{"compound": "GeSnO2", "space_group": "No. 99", "method": "vdW-DF2", "theoretical lowest direct bandgap [eV]": 2.151}
{"compound": "GaAlN2", "space_group": "No. 156", "system": "same cell size and shape as InAlN2", "method": "rSCAN", "theoretical lowest direct bandgap [eV]": 1.979}
{"compound": "Pb2ZrHfO6", "space_group": "No. 160", "method": "WC", "theoretical lowest direct bandgap [eV]": 2.969}
{"compound": "Cs2SnICl5", "space_group": "I4mm", "system": "-1.5% biaxial strain in the (100) plane", "method": "PBE", "theoretical lowest direct bandgap [eV]": 1.630}
{"compound": "zinc-blende CdTe", "space_group": "No. 216", "system": "biaxially strained by +3% in the (111) plane, cell otherwise fixed", "experiment": "CdTe (F-43m): band gap 1.4 eV (p-type electrode)", "method": "GW (G0W0 from PBE)", "theoretical lowest direct bandgap [eV]": 1.097}
{"compound": "RbLiMgF4", "space_group": "No. 123", "system": "at p = 8 GPa", "method": "r²SCAN", "theoretical lowest direct bandgap [eV]": 6.730}
{"compound": "YGa2AlN4", "space_group": "P3m1", "method": "HSE06@PBE", "theoretical lowest direct bandgap [eV]": 3.259}
{"compound": "MgCd2ZnS4", "space_group": "No. 156", "system": "ε_biax = +1.5% in the (0001) plane", "method": "HSE06@PBE", "theoretical lowest direct bandgap [eV]": 2.623}
{"compound": "K2PdCl4", "space_group": "No. 123", "system": "biaxially strained by +1.5% in the (001) plane, cell otherwise fixed", "experiment": "unstrained K2PdCl4 (P4/mmm): optical gap 1.83 eV (single crystal, 8 K, optical absorption)", "method": "HSE06@PBE", "theoretical lowest direct bandgap [eV]": 3.110}
{"compound": "SiGe5N8", "space_group": "No. 82", "system": "ε_biax = +0.75% in the (001) plane", "method": "PBEsol", "theoretical lowest direct bandgap [eV]": 2.082}
{"compound": "InAl3O6", "space_group": "No. 146", "system": "same cell size and shape as GaAl3O6", "method": "PBE0", "theoretical lowest direct bandgap [eV]": 6.586}
{"compound": "Li2Sr6SbAsO12", "space_group": "No. 148", "system": "ε_biax = +0.8% in the (11-20) plane", "method": "HSE06@PBE", "theoretical lowest direct bandgap [eV]": 5.119}
{"compound": "γ-Li3VO4", "system": "under uniaxial strain of +3% in the [001] direction", "experiment": "unstrained Li3VO4 (Pmn21): optical gap 3.87 eV (single crystal, UV-visible transmission edge)", "method": "B3LYP", "theoretical lowest direct bandgap [eV]": 5.790}
{"compound": "tetragonal perovskite SrZrO3", "method": "HSE06", "theoretical lowest direct bandgap [eV]": 5.370}
{"compound": "LiCuO2", "space_group": "No. 12", "method": "LDA (VWN)", "theoretical lowest direct bandgap [eV]": 0.661}
{"compound": "1T-SnSe2", "experiment": "smallest direct gap 1.62 eV (CdI2 type, single crystal, 300 K, forbidden direct transitions, optical absorption edge)", "method": "GW (G0W0 from PBE)", "theoretical lowest direct bandgap [eV]": 1.365}
{"compound": "AlInGa4P4As2", "space_group": "Cm", "system": "+2% biaxial strain in the (100) plane", "method": "PBE", "theoretical lowest direct bandgap [eV]": 0.922}
{"compound": "Hg2SSe", "space_group": "P3m1", "system": "+1% biaxial strain in the (0001) plane", "method": "mBJ", "theoretical lowest direct bandgap [eV]": 0.312}
{"compound": "antifluorite Li2Te", "space_group": "Fm-3m", "method": "PBEsol+D3(BJ)", "theoretical lowest direct bandgap [eV]": 3.402}
{"compound": "AlInN2", "space_group": "No. 8", "experiment": "Al0.5In0.5N (alloy, wurtzite, P63mc): optical gap 2.56 eV (film, sputtered on sapphire, degenerate n-type 10^20-10^21 cm-3, Burstein-Moss shifted)", "method": "r²SCAN", "theoretical lowest direct bandgap [eV]": 1.619}
{"compound": "NaLiTaNbO6", "space_group": "C2", "system": "-0.5% uniaxial strain along [001]", "method": "HSE06@PBE", "theoretical lowest direct bandgap [eV]": 5.942}
{"compound": "Rb2CaH4", "space_group": "No. 139", "system": "ε_biax = -2% in the (110) plane", "method": "WC", "theoretical lowest direct bandgap [eV]": 3.152}
{"compound": "cubic BaTiO3", "space_group": "Pm-3m", "experiment": "band gap 3.41 eV (thermal gap from high-temperature equilibrium conductivity (above 600 C), conductivity minimum vs PO2)", "method": "HSE06", "theoretical lowest direct bandgap [eV]": 3.239}
{"compound": "PbSi5N8", "space_group": "No. 166", "method": "HSE06@PBE", "theoretical lowest direct bandgap [eV]": 2.229}